Calculated properties

According to r2SCAN, W2C (Pbcn) has a real dielectric function ε1(633 nm) of -3.1 and an ε″(633 nm) of 18.
At the r2SCAN level, monoclinic Cd₂K₂Cs₄O (C2/m) shows a nearest-neighbour bond length d(K–O) of 2.66 Å, a nearest-neighbour bond length d(Cs–O) of 2.86 Å and a nearest-neighbour bond length d(K–Cd) of 3.81 Å.
At the r2SCAN+rVV10 level, monoclinic Sn₃BiSe₆ (P2₁/m) shows a Drude plasma energy ħΩ_p of 1.63 eV, a root-mean-square Fermi velocity of 3.51 ×10⁵ m/s, an electrical resistivity times electron MFP of 67.4 ×10⁻¹⁶ Ω m², a minimum plasma frequency of 0.82 eV, a plasma frequency along the direction where it is highest of 2.39 eV and a best-axis ρλ of 31.8 ×10⁻¹⁶ Ω m².
According to r2SCAN+rVV10, Cs2H2F (C2/m) has a volume per atom of 25.7 Å3/atom.
At the r2SCAN shifted to the HSE06 gap level, tetragonal Ta₃Ca₂FrO₁₀ (P4/mmm) shows a zero-frequency electronic refractive index of 1.96, a high-frequency dielectric constant ε∞ of 3.86, an index of refraction n for 589 nm light of 2.00, a Δn (long-wavelength limit) of 0.057, a Δn at 589 nm of 0.057 and an Abbe number Vd of 35.
According to r2SCAN, hexagonal Bi₃InZr₅ (P6₃/mcm) has an unsigned quadrupole coupling constant (QCC) of Bi of 52.4 MHz and a highest Bi NQR frequency of 8.64 MHz.
At the r2SCAN level, orthorhombic Pt₂CoS₄ (Imma) shows a real dielectric function ε1(633 nm) of 4.2 and an ε″(633 nm) of 22.
At the r2SCAN level, orthorhombic UPd₃Rb₂S₆ (Fmmm) shows a volume per atom of 25.4 Å3/atom. In experiments on it, the volume is 24.53 Å³/atom (100 K, diffraction).